crystal & symmetry & system & method & remark & cell volume per atom [A^3/atom] & expt. \\
\hline
hexagonal YCuSn & P6₃mc & - & HSE06 & - & 21.6 & - \\
tetragonal LaVO₄ & I4₁/amd & pressurized to 1.5 GPa & TPSS & - & 15.3 & LaVO4 (P21/c) at ambient pressure: volume 13.90 Å³/atom (293 K, diffraction) \\
BCT-ZnO & - & - & PET-OMat-S (machine-learned potential) & - & 13.0 & ZnO (P63mc): volume 11.80 Å³/atom (diffraction) \\
orthorhombic TiGaSi & Cmcm & uniaxial strain ε = +0.8% along [010] & PBEsol & - & 14.8 & - \\
orthorhombic TiTaNbAl₉ & Fmm2 & - & GAM & - & 15.4 & - \\
trigonal PdAuIn₂ & P3̄m1 & (0001) in-plane biaxial strain of +3% & HSE12 & - & 22.4 & - \\
orthorhombic WO₃ & Pbcm & uniaxial strain ε = -0.75% along [100] & r²SCAN & - & 13.9 & unstrained WO3 (P21/c): volume 13.22 Å³/atom (diffraction) \\
cubic Y₃AlO & Pm3̄m & - & r²SCAN & - & 21.0 & - \\
hexagonal YTiPt₄Al₂ & P6̄m2 & - & PET-OMat-S (machine-learned potential) & - & 17.6 & - \\
tetragonal SrAcAlO₄ & I4mm & - & SevenNet-0+D3(BJ) (machine-learned potential) & - & 13.1 & - \\
ilmenite NiTiO3 & R-3 & +3% uniaxial strain along [1-100] & rigid-ion Morse (force field) & not the ground state & 10.5 & unstrained NiTiO3 (R-3): volume 10.08 Å³/atom (diffraction) \\
rhombohedral Pd₃Se₂ & R32 & pressurized to 7.5 GPa & MACE-MPA-0 (machine-learned potential) & - & 17.6 & - \\
CaGe4O9 & C2 & - & r²SCAN & - & 12.1 & - \\
NiAs-type SnCu & P6₃/mmc & (0001) in-plane biaxial strain of -1% & HISS & - & 18.4 & unstrained SnCu (P63/mmc): volume 19.33 Å³/atom (diffraction) \\
monoclinic Cu₂GeS₃ & - & uniaxial strain ε = +1.6% along [001] & r²SCAN & - & 18.4 & - \\
cubic MnIrCoPb & F4̄3m & pressurized to 12 GPa & PBEsol & - & 14.2 & - \\
tetragonal CaLa₂Zn & P4/mmm & (100) in-plane biaxial strain of +1.6% & HSE06 & - & 35.2 & - \\
3R-MoSSe & R3m & at 6 GPa & HSE06+D3(BJ) & - & 16.4 & - \\
trigonal Ru₂Ga₂Ge & P3̄m1 & - & MACE-MPA-0 (machine-learned potential) & - & 16.1 & - \\
Li2CaLa3Co3Cu3 & C2 & - & HSE06 & - & 20.9 & - \\
tetragonal Pb₂GeS₂Se & I4/mmm & - & PBEsol & - & 24.3 & - \\
monoclinic In₂Ga₂PSb₃ & Cm & - & LDA & - & 28.4 & - \\
SbOBr & P4/nmm & - & HSEsol & - & 19.9 & - \\
FeCu3 & P4/mmm & - & PBEsol & - & 11.5 & - \\
monoclinic Cu₄SiGeSe₆ & Cm & - & PBEsol & - & 20.7 & - \\
tetragonal Ag₂CdSe₄ & I4₁/a & pressurized to 6 GPa & r²SCAN & - & 21.0 & - \\
Ni6InSb & P-6m2 & - & HSE06 & - & 12.5 & - \\
tetragonal Pt₃Pd & I4/mmm & (001) in-plane biaxial strain of +3% & PET-OMAD-S (machine-learned potential) & - & 15.0 & - \\
AuAg2 & C2/m & -2.25% biaxial strain in the (001) plane & CHGNet 0.3.0 (machine-learned potential) & - & 17.7 & - \\
monoclinic Ni₅In & C2/m & - & PBEsol & - & 11.8 & - \\
orthorhombic SrO₄Br₂ & Ccce & - & PBEsol+D3(BJ) & doubtful: it relaxed to a cell whose proportions differ from the given one's by over 8% & 15.6 & - \\
trigonal SrMg₂AsSb & P3m1 & - & PET-OMAD-S (machine-learned potential) & - & 27.0 & - \\